Simulation summary

Experiment gives PbSe0.5Te0.5 (alloy, Fm-3m) a band gap of 0.3 eV (300 K, optical gap). Calculations on Pb2SeTe [No. 31] with TM yield a computed E_gap of 0.64 eV.
With HISS, we obtain for Na2PtSe2 [Cmc21] a computed E_gap of 2.28 eV.
Calculations on NbW3Co4Ge4 [No. 6] with DFT-r2SCAN yield a computed E_gap of 0.00 eV.
With DFT-PBEsol, we obtain for the (010) surface plane of Cu2CdGeSTe3 [No. 8] (8.4 Å thin film) a computed E_gap of 0.95 eV.
Calculations on the (100) surface plane of Mg5LaY2 [No. 139] (5.3 Å thin film) with DFT-PBEsol yield a computed E_gap of 0.00 eV.
Calculations on the (0001) surface plane of Ag3ZnIn3 [No. 194] (6.7 Å thin film) with DFT-HSE06 yield a computed E_gap of 0.00 eV.
With DFT-HSE06, we obtain for the (10-10) surface of InGeBr3 [R-3] (8.4 Å film) a computed E_gap of 2.83 eV.
With HSEsol, we obtain for the (100) surface plane of Sc4GeO8 [No. 12] (10.1 Å thin film) a computed E_gap of 5.62 eV.
With HSEsol, we obtain for NbCr7 [No. 12] a computed E_gap of 0.00 eV.
Calculations on the (100) surface of Y6BS5 [C2/m] (9.4 Å film) with r²SCAN+SOC yield a computed E_gap of 0.00 eV.
With HISS, we obtain for the (10-10) surface plane of Sc6ZnTe2 [No. 189] (20.0 Å thin film) a computed E_gap of 0.00 eV.
With SCAN+rVV10, we obtain for the (110) surface plane of FeCo3Ga2 [No. 123] (8.0 Å thin film) a computed E_gap of 0.00 eV.
Calculations on the (100) surface plane of In3Ga2Te3Se2 [No. 139] (4.2 Å thin film) with DFT-HSE06 yield a computed E_gap of 0.00 eV.
Calculations on SmRu2Si2 [No. 139] with DFT-PBEsol yield a computed E_gap of 0.00 eV.
With PBEsol+U, we obtain for LiCuAl2Se4 [I-42m] a computed E_gap of 1.74 eV.
Calculations on the (010) surface plane of BaCoTaO5 [No. 15] (9.5 Å thin film) with HSE03 yield a computed E_gap of 2.31 eV.